Simulation summary

With DFT-r2SCAN, we obtain for Mo6 Ta1 in No. 166 (remark: without LO-TO splitting) a highest zone-center phonon frequency of 234 cm⁻¹.
With vdW-DF2, we obtain for Cd6 O8 Zr1 in No. 225 (remark: without LO-TO splitting) a highest zone-center phonon frequency of 548 cm⁻¹.
With DFT-HSE06, we obtain for Ag1 Ca2 N1 Rh1 in No. 123 (remark: without LO-TO splitting) a highest zone-center phonon frequency of 759 cm⁻¹.
Calculations on In3 Nb1 V2 in No. 12 with PET-OMAD-S (machine-learned potential) (remark: without LO-TO splitting) yield a highest zone-center phonon frequency of 236 cm⁻¹.
With DFT-r2SCAN, we obtain for Ba2 Ga1 O6 Ta1 in No. 225 (remark: without LO-TO splitting) a highest zone-center phonon frequency of 789 cm⁻¹.
Calculations on As4 Be1 Ge2 Zn1 in No. 82 (+2.25% shear strain between [100] and [001]) with DFT-r2SCAN (remark: without LO-TO splitting) yield a highest zone-center phonon frequency of 511 cm⁻¹.
Calculations on Cd2 Se2 Te1 Zn1 in No. 156 with DFT-r2SCAN (remark: without LO-TO splitting) yield a highest zone-center phonon frequency of 215 cm⁻¹.
With DFT-r2SCAN, we obtain for Al2 K1 Rb1 Te4 in No. 10 (remark: without LO-TO splitting) a highest zone-center phonon frequency of 366 cm⁻¹.
Calculations on Ga2AlP3 in I-4m2 with DFT-r2SCAN (remark: without LO-TO splitting) yield a highest zone-center phonon frequency of 454 cm⁻¹.
Calculations on beta-beryllium oxide (+3% biaxial strain in the (110) plane) with DFT-r2SCAN (remark: without LO-TO splitting) yield a highest zone-center phonon frequency of 954 cm⁻¹. When unstrained BeO (bromellite, P63mc) is measured, the highest zone-centre phonon is 1097 cm⁻¹ (Raman).
Calculations on Cs1 O3 Rb1 Sn2 in No. 166 with DFT-r2SCAN (remark: without LO-TO splitting) yield a highest zone-center phonon frequency of 695 cm⁻¹.
Calculations on Cl4 Cs1 K2 Tl1 in No. 10 with DFT-HSE06 (remark: without LO-TO splitting) yield a highest zone-center phonon frequency of 150 cm⁻¹.
With MACE-MPA-0+D3(BJ) (machine-learned potential), we obtain for ZnSiO3 (zinc metasilicate) in No. 161 (remark: without LO-TO splitting) a highest zone-center phonon frequency of 821 cm⁻¹.
Calculations on Al1 As4 B3 Ga2 N2 in No. 8 with DFT-r2SCAN (remark: without LO-TO splitting) yield a highest zone-center phonon frequency of 917 cm⁻¹.
Calculations on As1 Te2 Y3 in No. 164 (-0.75% biaxial strain in the (0001) plane) with DFT-HSE06 (remark: without LO-TO splitting) yield a highest zone-center phonon frequency of 214 cm⁻¹.
With DFT-r2SCAN, we obtain for Al4 Co1 Pt3 in No. 146 (at 6 GPa) (remark: without LO-TO splitting) a highest zone-center phonon frequency of 392 cm⁻¹.
Calculations on Ge1 Sc2 Se1 in No. 166 with DFT-HSE06 (remark: without LO-TO splitting) yield a highest zone-center phonon frequency of 264 cm⁻¹.
Calculations on Ag2 Rh3 Sb1 in No. 164 (+1.2% biaxial strain in the (0001) plane) with DFT-PBEsol (remark: without LO-TO splitting) yield a highest zone-center phonon frequency of 221 cm⁻¹.
Calculations on InP (indium phosphide) (+3.6% shear strain between [001] and [110]) with DFT-r2SCAN (remark: without LO-TO splitting) yield a highest zone-center phonon frequency of 299 cm⁻¹. As measured, unstrained InP (zinc blende, F-43m) has a highest zone-centre phonon of 302 cm⁻¹ (confocal micro-Raman).
With DFT (LDA), we obtain for As2SSe2 in R-3m (+3% biaxial strain in the (0001) plane) (remark: without LO-TO splitting) a highest zone-center phonon frequency of 248 cm⁻¹.
With DFT-PBEsol, we obtain for TaRu2Al in Fm-3m (on the lattice of TaCo2Al) (remark: without LO-TO splitting) a highest zone-center phonon frequency of 375 cm⁻¹.
Calculations on F6 K2 Pb1 Zn1 in No. 225 with DFT-PBEsol (remark: without LO-TO splitting) yield a highest zone-center phonon frequency of 490 cm⁻¹.
Calculations on Pb1 Se2 Zn1 in No. 8 with PET-OMAD-S (machine-learned potential) (remark: without LO-TO splitting) yield a highest zone-center phonon frequency of 219 cm⁻¹.
With PET-OMAD-S (machine-learned potential), we obtain for ZnHgS2 in Pmn21 (+0.75% biaxial strain in the (001) plane) (remark: without LO-TO splitting) a highest zone-center phonon frequency of 321 cm⁻¹.
Calculations on Cu2 Fe1 Ga4 in No. 139 with DFT-HSE06 (remark: without LO-TO splitting) yield a highest zone-center phonon frequency of 295 cm⁻¹.
Calculations on La4PtIn3 in Pmm2 with DFT-HSE06 (remark: without LO-TO splitting) yield a highest zone-center phonon frequency of 148 cm⁻¹.
Calculations on BaCuSn3 in I4mm with optB88-vdW (remark: without LO-TO splitting) yield a highest zone-center phonon frequency of 173 cm⁻¹.
Calculations on Mo2 W1 in No. 227 (on the lattice of WCr2) with DFT-r2SCAN (remark: without LO-TO splitting) yield a highest zone-center phonon frequency of 548 cm⁻¹.
Calculations on Na1 Sb1 Sn1 in No. 160 with PET-OMat-S+D3(BJ) (machine-learned potential) (remark: without LO-TO splitting) yield a highest zone-center phonon frequency of 177 cm⁻¹.
With MACE-MPA-0 (machine-learned potential), we obtain for Rh2Pt in Immm (remark: without LO-TO splitting) a highest zone-center phonon frequency of 174 cm⁻¹.
With DFT-PBEsol, we obtain for In2Te5 (diindium pentatelluride) in No. 87 (remark: without LO-TO splitting) a highest zone-center phonon frequency of 187 cm⁻¹.
With HISS, we obtain for RuPt in P4/mmm (on the lattice of FePt) (remark: without LO-TO splitting) a highest zone-center phonon frequency of 186 cm⁻¹.